Calculated properties

LC-ωPBE run on Lu2Si2O7 [C2/m], Sn substituting for Si, 1 in 6 finished: computed width of the largest electronic gap close to EF = 11.63 eV, computed E_gap (HOMO-LUMO) = 11.63 eV; vs experimental value: undoped Lu2Si2O7 (C2/m): optical gap = 7.15 eV (10 K, exciton peak in synchrotron VUV luminescence excitation)
DFT-HSE06 run on brownmillerite-type dicalcium aluminate, point defect Ga_Al (6-fold site), 1 in every 8 substituted finished: computed width of the largest electronic gap close to EF = 5.219 eV, computed E_gap (HOMO-LUMO) = 5.219 eV
DFT-PBEsol run on Zn2BiSbO6 [R-3] finished: computed width of the largest electronic gap close to EF = 2.116 eV, computed E_gap (HOMO-LUMO) = 2.116 eV
DFT-PBEsol run on chalcopyrite zinc germanium nitride, point defect Oᵢ×, supercell size: 32 atoms finished: computed width of the largest electronic gap close to EF = 1.293 eV, computed E_gap (HOMO-LUMO) = 1.293 eV; vs experimental value: ZnGeN2 (Pna21): band gap = 3.4 eV (vapor-liquid-solid grown, photoluminescence)
HISS run on As₂OS₂ [P1], point defect Vac_As× (site 4 of 4), supercell size: 30 atoms finished: computed width of the largest electronic gap close to EF = 1.477 eV, computed E_gap (HOMO-LUMO) = 1.004 eV, total spin magnetic moment of the cell = 1 Bohr magnetons, maximum spin magnetic moment on a single atom = 0.152 Bohr magnetons
DFT-HSE06 run on GaIn₅P₆ [P1], point defect S_P (site 2 of 3), 1 in every 18 substituted finished: computed width of the largest electronic gap close to EF = 1.292 eV, computed E_gap (HOMO-LUMO) = 0.000 eV
HSEsol run on Ga₂TeSe [P-6m2] finished: computed width of the largest electronic gap close to EF = 0.870 eV, computed E_gap (HOMO-LUMO) = 0.870 eV; vs experimental value: GaTe0.5Se0.5 (alloy, monoclinic, C2/m): band gap = 1.8 eV (nanostructure, photoluminescence)
DD-RSH-CAM run on Ag₂TeS₃ [Cc], point defect Se_S (site 3 of 3), doped with 4.17% selenium (remark: doubtful: the k-points may have missed a band edge, or a crossing of bands) finished: computed width of the largest electronic gap close to EF = 2.828 eV, computed E_gap (HOMO-LUMO) = 2.828 eV
DD-RSH-CAM run on Zn₆CdMgS₈ [P-42m], point defect Bi_Zn (site 1 of 3), 1 in every 12 substituted (remark: doubtful: the run may have ended in a false, metastable or unconverged electronic or spin state) finished: computed width of the largest electronic gap close to EF = 2.074 eV, computed E_gap (HOMO-LUMO) = 0.000 eV
HLE17 run on AlGa₄InP₆ [C2], point defect Sn_In, 1 in every 4 substituted finished: computed width of the largest electronic gap close to EF = 1.938 eV, computed E_gap (HOMO-LUMO) = 0.000 eV
r²SCAN+D3(BJ) run on In4GaAs5 [I-4m2], neutral As vacancy (site 1 of 3), 30-atom cell finished: computed width of the largest electronic gap close to EF = 0.474 eV, computed E_gap (HOMO-LUMO) = 0.000 eV; vs experimental value: Ga0.2In0.8As (alloy, F-43m): band gap = 0.51 eV (film, 300 K, direct; epitaxial single crystal on (100) GaAs, n = 1e17-1e18 cm-3, electroreflectance)
DFT-HSE06 run on InGaZnO4 [R3m] finished: computed width of the largest electronic gap close to EF = 2.998 eV, computed E_gap (HOMO-LUMO) = 2.998 eV; vs experimental value: InGaZnO4 (R-3m): band gap = 3.5 eV (single crystal)
PBEsol+D3 run on Bi₂OS₂ [Cmme] finished: computed width of the largest electronic gap close to EF = 0.929 eV, computed E_gap (HOMO-LUMO) = 0.929 eV; vs experimental value: Bi2OS2 (tetragonal layered, CeOBiS2 type, P4/nmm): band gap = 0.99 eV (powder, diffuse reflectance)
DFT (LDA) run on InSb₂S₄F, atomically thin sheet finished: computed width of the largest electronic gap close to EF = 1.679 eV, computed E_gap (HOMO-LUMO) = 1.679 eV
DFT-HSE06 run on K2SrCd2O4 [C2/m], neutral Sr-on-Cd antisite, 27-atom cell finished: computed width of the largest electronic gap close to EF = 2.623 eV, computed E_gap (HOMO-LUMO) = 2.623 eV
B3PW91 run on La3CoGaS7 [P63] finished: computed width of the largest electronic gap close to EF = 2.154 eV, computed E_gap (HOMO-LUMO) = 2.154 eV, maximum spin magnetic moment on a single atom = 2.523 Bohr magnetons